| Compound | Symmetry | System | Method | Remark | Result | measured |
|---|---|---|---|---|---|---|
| BaSrRhGe | R3m | Hf substituting for Sr, 1 in 7 | SG4 | doubtful | substitution energy E_sub 0.67 eV | - |
| HfZrPt2 | P4mm | - | PBEsol | - | near-Fermi-level density of states (DOS, window half-width ≈ 0.4 eV) 0.868 states/eV per atom; G_VRH 54.87 GPa; isotropic Young's modulus in the Voigt–Reuss–Hill (VRH) scheme 143.6 GPa; C11 159.0 GPa; C12 86.45 GPa; C13 107.9 GPa | - |
| Nb6FeSn2 | P31m | lead atom occupying a tin lattice site, 1 in every 6 substituted | SOGGA11 | - | near-Fermi-level density of states (DOS, window half-width ≈ 0.4 eV) 0.816 states/eV per atom | - |
| TaFeCo2As2 | Pmc21 | - | SevenNet-l3i5 (machine-learned potential) | - | formation energy per atom -0.29 eV per atom | - |
| (11-20)-oriented SrPdP surface | P-6m2 | slab thickness = 8.2 Å | PBEsol | - | specific surface energy 1.17 J m-2 | - |
| Fr3Cu2AgSb2 | C2/m | - | N12 | - | formation energy per atom -0.12 eV per atom | - |
| Sb4Se3Te3 | - | freestanding sheet | WC | doubtful | CBM depth below vacuum 4.65 eV | - |
| Hg5SeTe4 | I-4 | - | LDA | doubtful: it includes the strain energy of another functional's geometry | formation energy per atom -0.14 eV per atom | - |
| SnPt2Se6 | P-31m | - | HSE06+D3 | - | atomic volume 24.1 Å3/atom | - |
| Pd3S2 | R32 | (10-11) surface, 8.7 Å film | HSE06 | - | work function φ 4.98 eV | - |
| Ti5RuFe4 | P4/mmm | hafnium atom occupying a titanium lattice site (site 1 of 3), 1 in every 20 substituted | PBEsol | - | substitution energy E_sub 0.45 eV | - |
| Ba3Zn4Si4 | Immm | neutral silicon on the zinc site (4-fold site), relative to the pure elements, supercell of 33 atoms | optPBE-vdW | doubtful: it includes the strain energy of another functional's geometry | E_form 0.60 eV | - |
| VB2F8 | C2/m | neutral Li interstitial, 33-atom cell, from the pure elements | r2SCAN+rVV10 | doubtful: it includes the strain energy of another functional's geometry | E_form -0.25 eV | - |
| Nb2MoSe2Te4 | P3m1 | - | MS-B86bl | - | near-Fermi-level density of states (DOS, window half-width ≈ 0.4 eV) 0.625 states/eV per atom | - |
| V4FeGe3 | I4/mcm | - | r2SCAN | - | lattice parameter a 9.490 angstrom; c-axis lattice parameter 4.774 angstrom; theoretical density 7.377 g/cm³; mean distance to the closest neighbouring atom 2.478 angstrom; minimum interatomic distance 2.387 angstrom | - |
| chalcopyrite MgSiP2 | - | molybdenum atom occupying a magnesium lattice site, 1 in every 16 substituted | PBEsol | - | calculated ε(lowest unoccupied) − ε(highest occupied) 0.355 eV | - |
| Pt3In | I4/mmm | (100) surface, 4.1 Å film | r2SCAN+SOC | - | near-Fermi-level density of states (DOS, window half-width ≈ 0.2 eV) 0.854 states/eV per atom | - |
| Bi3TeSe3 | P21/m | (010) surface, 6.1 Å film | r2SCAN | - | mean distance to the closest neighbouring atom 2.711 angstrom; height difference between the highest and lowest nuclei in the film 4.404 angstrom; minimum interatomic distance 2.555 angstrom | - |
| CsRbCd2P2 | P-3m1 | - | PBEsol | - | harmonic mean of the directional hole effective masses 0.078 m_0; G_VRH 20.42 GPa; isotropic Young's modulus in the Voigt–Reuss–Hill (VRH) scheme 50.57 GPa; C11 87.75 GPa; C12 32.43 GPa | - |
| (110)-oriented CaY8 surface | I4/mmm | slab thickness = 15.0 Å | PET-MAD-S 1.6 (machine-learned potential) | - | specific surface energy 1.12 J m-2 | - |
| Hf4Co7Si6 | Im-3m | - | HSE06 | - | near-Fermi-level density of states (DOS, window half-width ≈ 0.4 eV) 0.411 states/eV per atom | - |
| In6P2As3Sb | P-4m2 | neutral In vacancy (site 2 of 3), 24-atom cell, from the pure elements | mBEEF | doubtful: it includes the strain energy of another functional's geometry | E_form 2.57 eV | - |
| CaLaCuTe3 | Cmcm | neutral Cu-on-Te antisite (6-fold site), 36-atom cell, from the pure elements | PBEsol | - | E_form 3.58 eV | - |
| YNi2Al3 | P6/mmm | gallium atom occupying an aluminum lattice site (site 1 of 2), 1 in every 18 substituted | r2SCAN-L | - | near-Fermi-level density of states (DOS, window half-width ≈ 0.4 eV) 0.459 states/eV per atom | - |
| La9In3C2 | P-3m1 | neutral interstitial indium, relative to the pure elements, supercell of 28 atoms | r2SCAN | - | E_form 1.05 eV | - |
| CaPtAuAl2 | P4/nmm | neutral aluminum vacancy (5-fold site), 30-atom host supercell | HSE06 | - | near-Fermi-level density of states (DOS, window half-width ≈ 0.4 eV) 0.406 states/eV per atom | - |
| Ta3NbN4O4 | C2 | - | r2SCAN | - | harmonic mean of the directional hole effective masses 0.561 m_0; G_VRH 71.60 GPa; isotropic Young's modulus in the Voigt–Reuss–Hill (VRH) scheme 193.4 GPa; excess enthalpy over a mechanical mixture of I41md TaNO and I41md NbNO 0.154 meV per atom; ν_VRH 0.351; longitudinal wave velocity of the polycrystalline aggregate 6.259 km s⁻¹ | - |
| Pu2Pt | Pnma | - | LDA | - | atomic volume 22.0 Å3/atom | - |
| Hf2Ti3Si4 | P2_1/c | - | r2SCAN+SOC | doubtful: it includes the strain energy of another functional's geometry | formation energy per atom -0.92 eV per atom | - |
| monoclinic InVO4 | C2/m | carbon atom occupying an oxygen lattice site (site 4 of 5), 1 in every 16 substituted | PBEsol | - | substitution energy E_sub 7.60 eV | - |
| CaBe2Ge2-type YIr2Si2 | - | - | r2SCAN | - | lattice parameter a 4.111 angstrom; c-axis lattice parameter 9.830 angstrom | a = 4.094, c = 9.686 Å (powder XRD) |
| Sr5O4 | I4/m | calcium atom occupying a strontium lattice site (5-fold site), 1 in every 20 substituted | HISS | - | calculated largest eigenvalue gap in the neighborhood of the Fermi level 3.160 eV; calculated ε(lowest unoccupied) − ε(highest occupied) 0.715 eV | - |